DFT results

Crystal	Space group	System	Theory	Remark	Result	experiment
Na3YLu2S6	C2/m, #12	-	DFT (PBEsol)	-	static dielectric constant 13.3	-
MgZn2O3	P3m1	+0.5% uniaxial strain along [0001]	DFT (PBEsol)	-	volume 11.8 Å³/atom	-
Na2O	Fm-3m	-3% uniaxial strain along [001], other dimensions held	DFT (PBE)	-	mean electron effective mass 0.33 m_e	-
B2NP	P-4m2, #115	[001] axis strained uniaxially by +1%	DFT (r2SCAN)	-	energy relative to the unstrained cell 1.221 meV/atom; uniaxial stress, positive in tension 4.787 GPa	-
ZB GaAs	-	[110], [001] shear strain component = +0.75%	mBJ	-	hole mass (harmonic mean over directions) 0.175 m_e	unstrained GaAs (zinc blende, F-43m): hole mass 0.5 m_e
Na	C2/m, #12	-	DFT (PBEsol)	-	shortest distance from Na to another atom 3.683 Å	-
HfSnS4	I-4, #82	-	DFT (PBEsol)	-	density 4.255 g/cm³; mean distance to the nearest neighbour 2.391 Å; lattice constant a 5.654 Å; lattice constant c 10.39 Å; mean distance from the Hf site to its 4 nearest neighbours 2.387 Å	-
B1 BaSe	-	(001) in-plane biaxial strain of +2%	SCAN	-	energy relative to the unstrained cell 7.703 meV/atom; mean in-plane stress, positive in tension 1.741 GPa	-
NbAlC	P4/nmm, #129	-	LAK	-	density of states within about 0.2 eV of the Fermi level 0.429 states/eV per atom	-
ZrMoSi2	R-3m, #166	-	DFT (r2SCAN)	-	bulk modulus 146 GPa	-
rock-salt SnSb	Fm-3m	-	DFT (PBEsol)	-	volume 28.2 Å³/atom	volume 28.79 Å³/atom (diffraction)
ScGaAl2N4	R3m, #160	-	DFT (PBEsol)	without LO-TO splitting	highest zone-center phonon frequency 746 cm-1	-
AgCuAl2	P3m1, #156	-	WC	doubtful	density of states within about 0.2 eV of the Fermi level 0.273 states/eV per atom	-
YAuSn	P63mc	-	DFT (r2SCAN)	doubtful	phonon-limited resistivity at 300 K 49.5 μΩ cm	-
ScInGaN3	P3m1	+2.25% biaxial strain in the (0001) plane	DFT (PBEsol)	-	bulk modulus 174 GPa	-
cubic ReO3	Pm-3m, #221	(111) in-plane biaxial strain of -1%	DFT (PBEsol)	doubtful	phonon-limited resistivity at 300 K 4.8 μΩ cm	unstrained ReO3 (Pm-3m): resistivity 10 μΩ cm (300 K)
SrGaSiH	P3m1, #156	(0001) in-plane biaxial strain of +1%	DFT (PBEsol)	-	shear modulus (Hill average) 44.23 GPa; Young's modulus (Hill average) 103.3 GPa; elastic constant C11 145.1 GPa; elastic constant C12 30.30 GPa; elastic constant C13 22.87 GPa	-
ZrSiO	P4/nmm, #129	-	LAK	-	computed band gap 0.00 eV	-
B3 AlAs	-	-	PBE+rVV10L	-	volume 23.3 Å³/atom	volume 22.67 Å³/atom (diffraction)
Sc2InN3	I4/mmm, #139	[001] axis strained uniaxially by -1.2%	DFT (PBEsol)	-	lattice constant a 3.206 Å; lattice constant c 13.50 Å; density 5.906 g/cm³; mean distance to the nearest neighbour 2.203 Å; shortest distance from Sc to its first shell of neighbours 2.171 Å; longest distance from Sc to its first shell of neighbours 2.267 Å	-
Hf2TiC3	P-3m1, #164	-	DFT (PBEsol)	-	volume 11.5 Å³/atom	-
MgZnTe2	P-4m2	-1.5% biaxial strain in the (001) plane	PBEsol on HSE06 bands + spin-orbit coupling	-	electron mobility at 300 K (mean over directions) 707.6 cm²/(V s); electron mobility at 300 K (in the strained plane, on average) 716.5 cm²/(V s); electron mobility at 300 K (normal to the strained plane) 689.9 cm²/(V s); hole mobility at 300 K (mean over directions) 98.74 cm²/(V s); hole mobility at 300 K (in the strained plane, on average) 113.5 cm²/(V s); hole mobility at 300 K (normal to the strained plane) 69.33 cm²/(V s)	-
3C-SiC	-	[110] axis strained uniaxially by +1%	PBE+D3	doubtful	hole mass (harmonic mean over directions) 0.494 m_e; energy relative to the unstrained cell 1.430 meV/atom; uniaxial stress, positive in tension 4.409 GPa	unstrained SiC (3C, F-43m): hole mass 0.45 m_e
TlSbO3	R-3, #148	-	HSE06@PBE	-	computed band gap 3.19 eV	-